Formula, Symmetry, Case, Theory, Remark, Result, measured
löllingite-type RuAs₂, -, -, DFT (PBE), -, longest distance from Ru to its first shell of neighbours 2.496 Å, -
PbScO₃, Pm3̄m, -, DFT (PBE), -, volume 14.3 Å³ per atom, -
BaLaCo₂O₆, P4/mmm, FM spin arrangement, DFT (PBE), doubtful: it includes the strain energy of another functional's geometry, formation energy -2.04 eV per atom, -
Ti5Te4, I4/m, at 4 GPa, PET-OMat-S (machine-learned potential), -, volume 20.6 Å³ per atom, Ti5Te4 (I4/m) at ambient pressure: volume = 21.65 Å³/atom (diffraction)
cubic perovskite CaTiO₃, -, -, BLYP, -, bulk modulus 171 GPa, "CaTiO3 (perovskite, Pnma): bulk modulus = 177 GPa (adiabatic aggregate value)"
Ta3NbO10, Pm, +1.6% biaxial strain in the (001) plane, DFT-LDA, -, longest distance from Nb to its first shell of neighbours 2.164 Å; strain normal to the (001) plane -1.228 %, -
fluorite-type CoSi₂, Fm3̄m, -, DFT (PBE), -, volume 12.8 Å³ per atom, volume = 12.87 Å³/atom (diffraction)
RbF, P63/mmc, -, DFT-LDA, -, calculated band gap 4.92 eV, "RbF (cubic NaCl, Fm-3m): band gap = 10.0 eV"
Nb₂WTiO₈, Pm, +0.8% equibiaxial strain in (001), r2SCAN meta-GGA, -, volume 11.4 Å³ per atom, -
delafossite CuInO₂, R3̄m, -3% equibiaxial strain in (0001), DFT (PBEsol), -, strain normal to the (0001) plane 1.949 %, -
SbPbPO₆, P312, in the unit cell of SbPbAsO₆, mBJ, -, hole mass (harmonic mean over directions) 0.796 m_e, -
rhombohedral BaTiO3, R3m, -, WC, -, mean electron effective mass 0.97 electron masses, BaTiO3 (P4mm): electron mass = 6.5 m_e (n-type)